First-principles data

compound & space group & case & method & result & experimental value \\
\hline
Ga5InTe5Se & - & atomically thin sheet, +0.75% biaxial strain in its plane & PBE & mean distance to the closest neighbouring atom 2.606 Å; geometric thickness (center to center of the outermost atoms) 5.415 Å; shortest Te–neighbor distance in the first coordination shell 2.689 Å; longest Te–neighbour distance in the first coordination sphere 2.859 Å & - \\
2H-ScCuO2 & P63/mmc & - & CHGNet 0.3.0 (machine-learned potential) & mean atomic volume 13.0 Å^3/atom & volume = 12.74 Å³/atom (290 K, diffraction) \\